Computed values

Task: estimate the DFT-HSE06 result for Ba$_{K}$ in K1 Nb1 O4 Rb2 (space group I$\bar{4}$2m) (1 of 4 replaced) (remark: doubtful: the moment doesn't fit the electron count, so bands are partly filled on this k-mesh).
Answer: theoretical largest E$_{g}$ near the Fermi energy 4.167 eV, theoretical HOMO-LUMO gap 0.000 eV, net magnetic moment of the simulation cell (spin only) 0.501 Bohr magnetons and highest spin magnetic moment among all atomic sites 0.039 Bohr magnetons

Q: What does HISS give for Mg$_{In}$ (site 2 of 2) in Cl6 In2 Na1 Sc1 (space group R3) (1 of 8 replaced)?
A: The theoretical largest E$_{g}$ near the Fermi energy is 3.904 eV, the theoretical HOMO-LUMO gap is 0.102 eV, the net magnetic moment of the simulation cell (spin only) is 1 Bohr magnetons and the highest spin magnetic moment among all atomic sites is 0.228 Bohr magnetons.

Q: What does HSEsol+SOC give for Ga substituting for In (site 1 of 4) in a sheet of In4Se3S (25% Ga)?
A: The theoretical largest E$_{g}$ near the Fermi energy is 2.264 eV and the theoretical HOMO-LUMO gap is 2.264 eV.

Task: estimate the MS1 result for Ge$_{Ga}$ (site 5 of 7) in Al1 Ga7 Se4 Te4 (space group P3m1) (1 of 21 replaced).
Answer: theoretical largest E$_{g}$ near the Fermi energy 0.678 eV and theoretical HOMO-LUMO gap 0.000 eV

Task: estimate the GW (G0W0@r²SCAN) result for β-TaNO.
Answer: theoretical largest E$_{g}$ near the Fermi energy 2.821 eV and theoretical HOMO-LUMO gap 2.821 eV
As measured, it has a band gap of 2.4 eV (powder, diffuse reflectance).

Q: What does DSH give for C substituting for N in Rb2TeN2 (space group C2/c) (1 in 12) (remark: doubtful: a hybrid seldom loses a moment, so this one has probably kept a false state from its start)?
A: The theoretical largest E$_{g}$ near the Fermi energy is 3.307 eV, the theoretical HOMO-LUMO gap is 0.000 eV, the net magnetic moment of the simulation cell (spin only) is 0.000 Bohr magnetons and the highest spin magnetic moment among all atomic sites is 0.178 Bohr magnetons.

Q: What does DFT-HSE06 give for neutral V$_{S}$ (site 1 of 5) in Cd1 S5 Se1 Zn5 (space group Cm) (simulation box of 36 atoms)?
A: The theoretical largest E$_{g}$ near the Fermi energy is 2.490 eV and the theoretical HOMO-LUMO gap is 2.490 eV.

Q: What does revM06 give for vanadium substituting for Zn in wurtzite ZnS (1 of 24 replaced) (remark: doubtful)?
A: The theoretical largest E$_{g}$ near the Fermi energy is 3.887 eV.
Experiment gives undoped ZnS (2H, P63mc) a band gap of 3.91 eV (2 K, gap at Gamma).

Q: What does DFT-r2SCAN give for Co$_{Nb}$ in Al1 Nb1 O6 Sr2 (space group Fm$\bar{3}$m) (1 of 4 replaced)?
A: The theoretical largest E$_{g}$ near the Fermi energy is 1.275 eV and the theoretical HOMO-LUMO gap is 0.000 eV.

Q: What does DFT-HSE06 give for Al1 As3 Ga4 P2 (space group Imm2)?
A: The theoretical largest E$_{g}$ near the Fermi energy is 1.971 eV and the theoretical HOMO-LUMO gap is 1.971 eV.

Task: estimate the DFT-HSE06 result for Si$_{As}$ in As1 Cs1 Zn1 (space group C2/m) (1 of 12 replaced) (remark: doubtful: a missing or small moment may come from starting with too little spin, or none).
Answer: theoretical largest E$_{g}$ near the Fermi energy 1.331 eV, net magnetic moment of the simulation cell (spin only) 0.000 Bohr magnetons and highest spin magnetic moment among all atomic sites 0.000 Bohr magnetons

Task: estimate the DFT-HSE06 result for neutral V$_{Ca}$ in dolomite-type CaB$_{2}$SnO$_{6}$ (simulation box of 40 atoms).
Answer: theoretical largest E$_{g}$ near the Fermi energy 5.018 eV, theoretical HOMO-LUMO gap 0.000 eV, net magnetic moment of the simulation cell (spin only) 2 Bohr magnetons and highest spin magnetic moment among all atomic sites 0.151 Bohr magnetons

Q: What does rev-vdW-DF2 give for S$_{O}$ (site 3 of 3) in Na2 O3 Te1 (space group P2$_{1}$/c) (1 of 24 replaced)?
A: The theoretical largest E$_{g}$ near the Fermi energy is 3.182 eV and the theoretical HOMO-LUMO gap is 3.182 eV.

Q: What does DFT-HSE06 give for Cl substituting for S (site 2 of 4) in a sheet of Hf4ZrS8Te2 (1 in 24)?
A: The theoretical largest E$_{g}$ near the Fermi energy is 0.642 eV and the theoretical HOMO-LUMO gap is 0.000 eV.

Q: What does DFT-r2SCAN give for Co$_{Zn}$ in ilmenite-type ZnTiO$_{3}$ (1 of 8 replaced)?
A: The theoretical largest E$_{g}$ near the Fermi energy is 1.665 eV and the theoretical HOMO-LUMO gap is 1.665 eV.
Experiment gives undoped ZnTiO3 (R-3) a band gap of 3.1 eV.

Task: estimate the mBEEF result for an atomically thin sheet of Hf2 S4 Se2 Zr1.
Answer: theoretical largest E$_{g}$ near the Fermi energy 1.473 eV and theoretical HOMO-LUMO gap 1.473 eV

Task: estimate the TASK result for a neutral Cd vacancy (next to 4 S) in Cd5S4Se (space group I-4) (30-atom cell) (remark: doubtful: the moment doesn't fit the electron count, so bands are partly filled on this k-mesh).
Answer: theoretical largest E$_{g}$ near the Fermi energy 2.532 eV and theoretical HOMO-LUMO gap 0.000 eV

Task: estimate the DD-r²SCANH result for ordered Ba$_{0.25}$Sr$_{0.75}$O (space group Cmmm).
Answer: theoretical largest E$_{g}$ near the Fermi energy 5.380 eV and theoretical HOMO-LUMO gap 5.380 eV

Task: estimate the DD-r²SCANH+SOC result for neutral Xe$_{i}$ in O6 Sb1 Te1 Tl1 (space group P312) (simulation box of 27 atoms).
Answer: theoretical largest E$_{g}$ near the Fermi energy 3.994 eV and theoretical HOMO-LUMO gap 3.994 eV

Task: estimate the HSEsol result for Cl$_{O}$ (next to 2 Mn and 1 Pd) in a sheet of Mn1 O4 Pd1 (1 of 24 replaced) (remark: not the ground state).
Answer: theoretical largest E$_{g}$ near the Fermi energy 1.730 eV, theoretical HOMO-LUMO gap 1.091 eV, net magnetic moment of the simulation cell (spin only) 17 Bohr magnetons and highest spin magnetic moment among all atomic sites 2.837 Bohr magnetons

Q: What does r²SCANh give for rhombohedral BiAlO$_{3}$?
A: The theoretical largest E$_{g}$ near the Fermi energy is 4.225 eV and the theoretical HOMO-LUMO gap is 4.225 eV.

Q: What does DFT-PBEsol give for an atomically thin sheet of ordered Hf$_{0.6}$Zr$_{0.4}$Se$_{2}$?
A: The theoretical largest E$_{g}$ near the Fermi energy is 0.346 eV and the theoretical HOMO-LUMO gap is 0.346 eV.

Q: What does DFT-HSE06 give for neutral V$_{Sr}$ (site 3 of 3) in Bi2 O1 Sr4 (space group P2$_{1}$/m) (simulation box of 28 atoms)?
A: The theoretical largest E$_{g}$ near the Fermi energy is 0.753 eV and the theoretical HOMO-LUMO gap is 0.753 eV.

Q: What does LDA+U give for neutral V$_{O}$ (6-fold site) in Na4 Np1 O5 (space group I4/m) (simulation box of 30 atoms) (remark: doubtful)?
A: The theoretical largest E$_{g}$ near the Fermi energy is 1.238 eV.